First-principles data

As₅AlN₃P₃ (P3m1); PBEsol (remark: without LO-TO splitting); maximum zone-center phonon frequency (no LO-TO splitting) 595 cm^-1
BaSn2Ge2 (I4/mmm); PBEsol (remark: without LO-TO splitting); maximum zone-center phonon frequency (no LO-TO splitting) 143 cm^-1
Rh5Ni (P4/mmm), +1% uniaxial strain along [001]; PBEsol (remark: without LO-TO splitting); maximum zone-center phonon frequency (no LO-TO splitting) 253 cm^-1
Li3Ga (Fm-3m), at 3 GPa; PET-OMAD-S (machine-learned potential) (remark: without LO-TO splitting); maximum zone-center phonon frequency (no LO-TO splitting) 418 cm^-1
LiCa2NTe (P4/mmm); PET-MAD-S 1.6+D3(BJ) (machine-learned potential) (remark: without LO-TO splitting); maximum zone-center phonon frequency (no LO-TO splitting) 414 cm^-1
La₂PdGa (Amm2); r²SCAN (remark: without LO-TO splitting); maximum zone-center phonon frequency (no LO-TO splitting) 159 cm^-1
Sr2PdCu (R3m), -3% biaxial strain in the (11-20) plane; HSE06 (remark: without LO-TO splitting); maximum zone-center phonon frequency (no LO-TO splitting) 194 cm^-1
WZ GaAs, -0.5% biaxial strain parallel to (112̄0); PBEsol (remark: without LO-TO splitting); maximum zone-center phonon frequency (no LO-TO splitting) 267 cm^-1 [measured: GaAs (P63mc): highest zone-centre phonon 267 cm⁻¹ (nanostructure, Raman scattering at room temperature)]
Cs₂K₂Mg₄SbAs₃ (I4mm), -1.5% biaxial strain parallel to (001); r²SCAN (remark: without LO-TO splitting); maximum zone-center phonon frequency (no LO-TO splitting) 324 cm^-1
Cd2Hg5Te7 (R3m); MACE-MPA-0 (machine-learned potential) (remark: without LO-TO splitting); maximum zone-center phonon frequency (no LO-TO splitting) 140 cm^-1
NaScIn₂Cl₆ (R3); PET-MAD-S 1.6 (machine-learned potential) (remark: without LO-TO splitting); maximum zone-center phonon frequency (no LO-TO splitting) 289 cm^-1
Nb2Ru (P-3m1); PBEsol (remark: without LO-TO splitting); maximum zone-center phonon frequency (no LO-TO splitting) 249 cm^-1
CsLiMgO₂ (C2/m); PBEsol (remark: without LO-TO splitting); maximum zone-center phonon frequency (no LO-TO splitting) 578 cm^-1
rutile TiO₂ (P4₂/mnm); LDA+U (remark: without LO-TO splitting); maximum zone-center phonon frequency (no LO-TO splitting) 814 cm^-1 [measured: highest zone-centre phonon 24.78 THz (rutile, B2g mode, Raman scattering)]
InAl2Sb3 (I-4m2); r²SCAN (remark: without LO-TO splitting); maximum zone-center phonon frequency (no LO-TO splitting) 329 cm^-1
CO2 (C2/c); optB88-vdW (remark: without LO-TO splitting); maximum zone-center phonon frequency (no LO-TO splitting) 2361 cm^-1 [measured: CO2 (alpha-CO2 (cubic), Pa-3): highest zone-centre phonon 2344 cm⁻¹ (film, 65 K, infrared transmission spectroscopy)]
ZnGaAl (F4̄3m); HSE06 (remark: without LO-TO splitting); maximum zone-center phonon frequency (no LO-TO splitting) 223 cm^-1
AgCuTlInS₄ (I4̄); PET-OMat-S (machine-learned potential) (remark: without LO-TO splitting); maximum zone-center phonon frequency (no LO-TO splitting) 294 cm^-1
Mg₂SeTe (R3m); PBEsol (remark: without LO-TO splitting); maximum zone-center phonon frequency (no LO-TO splitting) 297 cm^-1
ScCd₃AlO₆ (R3m), keeping the ScZn₃AlO₆ lattice; PBEsol (remark: without LO-TO splitting); maximum zone-center phonon frequency (no LO-TO splitting) 910 cm^-1
Ti₂Se (P6₃/mmc), keeping the Hf₂Se lattice; r²SCAN (remark: without LO-TO splitting); maximum zone-center phonon frequency (no LO-TO splitting) 242 cm^-1
Sn₄ZnTe₅ (I4); HSE06 (remark: without LO-TO splitting); maximum zone-center phonon frequency (no LO-TO splitting) 147 cm^-1
Mg₃Se₂Te (Imm2); PBEsol (remark: without LO-TO splitting); maximum zone-center phonon frequency (no LO-TO splitting) 290 cm^-1
Co₄PtAl₅ (P4/mmm), +3.38% [110]/[001] shear strain; MACE-MPA-0 (machine-learned potential) (remark: without LO-TO splitting); maximum zone-center phonon frequency (no LO-TO splitting) 367 cm^-1
MgCdGe2As4 (I-4), at 3 GPa; HSE06 (remark: without LO-TO splitting); maximum zone-center phonon frequency (no LO-TO splitting) 316 cm^-1
Ag₂GaInO₄ (P3̄m1); PET-MAD-S 1.6 (machine-learned potential) (remark: without LO-TO splitting); maximum zone-center phonon frequency (no LO-TO splitting) 657 cm^-1
KTl₂TaO₄ (Cm); HSE06 (remark: without LO-TO splitting); maximum zone-center phonon frequency (no LO-TO splitting) 856 cm^-1
Ca₂Ag₆AlGa₃ (P6̄m2); PET-OMat-S (machine-learned potential) (remark: without LO-TO splitting); maximum zone-center phonon frequency (no LO-TO splitting) 286 cm^-1
Hg₅S₂Se₂Te (I4̄m2); PBEsol (remark: without LO-TO splitting); maximum zone-center phonon frequency (no LO-TO splitting) 243 cm^-1
YSc₂AlN₄ (R3̄m), +0.8% biaxial strain parallel to (101̄0); PET-OMat-S (machine-learned potential) (remark: without LO-TO splitting); maximum zone-center phonon frequency (no LO-TO splitting) 640 cm^-1
TaO (Fm-3m); MACE-MPA-0 (machine-learned potential) (remark: without LO-TO splitting); maximum zone-center phonon frequency (no LO-TO splitting) 313 cm^-1
BiSeI (C2/m), keeping the BiSI lattice; r2SCAN+D3(BJ) (remark: without LO-TO splitting); maximum zone-center phonon frequency (no LO-TO splitting) 190 cm^-1 [measured: BiSeI (Pnma): highest zone-centre phonon 181 cm⁻¹ (film, Raman)]